DFT results

Calculations on hexagonal-diamond Ge [P63/mmc, hexagonal] with GFN1-xTB (tight binding) (remark: without LO-TO splitting) yield a highest zone-center phonon frequency of 231 cm⁻¹. Measurements on Ge (P63/mmc) find a highest zone-centre phonon of 299 cm⁻¹ (4-layer polytype, powder, Raman).
With PET-MAD-S 1.6 (machine-learned potential), we obtain for GeBiSbS4 [I-4m2] (remark: without LO-TO splitting) a highest zone-center phonon frequency of 238 cm⁻¹.
With PBE, we obtain for rocksalt BaTe [Fm-3m, cubic] (+2.4% axial strain along [001] at fixed cross-section) (remark: without LO-TO splitting) a highest zone-center phonon frequency of 90 cm⁻¹.
Calculations on HfN [P63/mmc, hexagonal] with PET-OMAD-S (machine-learned potential) (remark: without LO-TO splitting) yield a highest zone-center phonon frequency of 634 cm⁻¹.
Calculations on LuYSc2O6 [R32] with SevenNet-l3i5+D3(BJ) (machine-learned potential) (remark: without LO-TO splitting) yield a highest zone-center phonon frequency of 687 cm⁻¹.
Calculations on AlMo2Ti [Fm-3m, cubic] with MACE-MPA-0 (machine-learned potential) (remark: without LO-TO splitting) yield a highest zone-center phonon frequency of 276 cm⁻¹.
Calculations on GaIn3Se2S2 [R3m, rhombohedral] with MACE-MPA-0+D3(BJ) (machine-learned potential) (remark: without LO-TO splitting) yield a highest zone-center phonon frequency of 286 cm⁻¹.
With LAK, we obtain for a sheet of BSb (remark: without LO-TO splitting) a highest zone-center phonon frequency of 724 cm⁻¹.
Calculations on HfZr2CN2 [I4/mmm, tetragonal] with MACE-MPA-0 (machine-learned potential) (remark: without LO-TO splitting) yield a highest zone-center phonon frequency of 554 cm⁻¹.
Calculations on LiMgC12 [P6/mmm] with PET-MAD-S 1.6 (machine-learned potential) (remark: without LO-TO splitting) yield a highest zone-center phonon frequency of 1276 cm⁻¹.
Calculations on MoWS2Te2 [P-6m2, hexagonal] (at p = 4 GPa) with MACE-MPA-0+D3(BJ) (machine-learned potential) (remark: without LO-TO splitting) yield a highest zone-center phonon frequency of 421 cm⁻¹.
With r²SCAN, we obtain for Mg2PdAg [P4/mmm] (+3.6% biaxial strain in the (110) plane) (remark: without LO-TO splitting) a highest zone-center phonon frequency of 262 cm⁻¹.
With PBE, we obtain for PbSnSe2 [R-3m] (remark: without LO-TO splitting) a highest zone-center phonon frequency of 136 cm⁻¹.
Calculations on SnSiC2 [P-4m2, tetragonal] with PBEsol (remark: without LO-TO splitting) yield a highest zone-center phonon frequency of 706 cm⁻¹.
Calculations on Al5InP6 [Pmm2, orthorhombic] with GFN1-xTB (tight binding) (remark: without LO-TO splitting) yield a highest zone-center phonon frequency of 400 cm⁻¹.
Calculations on Pd4GeSi3 [R3, rhombohedral] with PET-OMat-S (machine-learned potential) (remark: without LO-TO splitting) yield a highest zone-center phonon frequency of 256 cm⁻¹.
Calculations on HfO2 [P42/nmc] (+1% biaxial strain in the (001) plane) with CHGNet 0.3.0 (machine-learned potential) (remark: without LO-TO splitting) yield a highest zone-center phonon frequency of 611 cm⁻¹. Experiment gives unstrained HfO2 (P21/c) a highest zone-centre phonon of 773 cm⁻¹ (Raman scattering).
Calculations on CuAu-ordered AlGaAs2 [P-4m2] with PBE (remark: without LO-TO splitting) yield a highest zone-center phonon frequency of 358 cm⁻¹.
With PBEsol, we obtain for Ti2PbSrO6 [P4mm, tetragonal] (remark: without LO-TO splitting) a highest zone-center phonon frequency of 774 cm⁻¹.
With r²SCAN, we obtain for AuCsSe [Cmcm, orthorhombic] (biaxially strained by +0.75% in the (001) plane) (remark: without LO-TO splitting) a highest zone-center phonon frequency of 229 cm⁻¹.
With PBE+D3, we obtain for InGaSe2 [P63mc] (remark: without LO-TO splitting) a highest zone-center phonon frequency of 262 cm⁻¹.
Calculations on trigonal Te [P3221] (-4.5% uniaxial strain along [1-100]) with LDA (remark: without LO-TO splitting) yield a highest zone-center phonon frequency of 126 cm⁻¹. When unstrained Te (hexagonal (trigonal) tellurium, P3121) is measured, the highest zone-centre phonon is 141.1 cm⁻¹ (Raman).
Calculations on Hg2SSe [P-4m2, tetragonal] (biaxially strained by -0.5% in the (001) plane) with MACE-MPA-0 (machine-learned potential) (remark: without LO-TO splitting) yield a highest zone-center phonon frequency of 205 cm⁻¹.
Calculations on a sheet of WMoS4 (+3.2% uniaxial strain along a shortest lattice vector) with Stillinger-Weber (force field) (remark: without LO-TO splitting) yield a highest zone-center phonon frequency of 498 cm⁻¹.
With PET-OMat-S (machine-learned potential), we obtain for high-temperature tetragonal NbPO5 (biaxially strained by -2% in the (001) plane) (remark: without LO-TO splitting) a highest zone-center phonon frequency of 1173 cm⁻¹.
With LDA, we obtain for Cs3Sb [Fm-3m] (at 2 GPa) (remark: without LO-TO splitting) a highest zone-center phonon frequency of 97 cm⁻¹.
With PET-OMat-S (machine-learned potential), we obtain for Pd2GeSi [P21/m, monoclinic] (remark: without LO-TO splitting) a highest zone-center phonon frequency of 334 cm⁻¹.
Calculations on Cd2SSe [P-6m2, hexagonal] with PBEsol+D3 (remark: without LO-TO splitting) yield a highest zone-center phonon frequency of 223 cm⁻¹.
With SevenNet-0 (machine-learned potential), we obtain for Sn3Au5Ni4 [P3m1, trigonal] (remark: doubtful: it relaxed to a cell whose proportions differ from the given one's by over 8%; without LO-TO splitting) a highest zone-center phonon frequency of 191 cm⁻¹.
With SevenNet-0 (machine-learned potential), we obtain for CaCd2ZnO4 [Pm] (remark: without LO-TO splitting) a highest zone-center phonon frequency of 476 cm⁻¹.
With PET-MAD-S 1.6 (machine-learned potential), we obtain for marcasite-type RuTe2 [Pnnm, orthorhombic] (+3.6% axial strain along [100] at fixed cross-section) (remark: without LO-TO splitting) a highest zone-center phonon frequency of 212 cm⁻¹. Experimentally, unstrained RuTe2 (Pa-3) has a highest zone-centre phonon of 247 cm⁻¹ (single crystal, 80 K, far-infrared reflectance peak).
With PET-MAD-S 1.6 (machine-learned potential), we obtain for BaKI3 [P4/mbm, tetragonal] (remark: without LO-TO splitting) a highest zone-center phonon frequency of 133 cm⁻¹.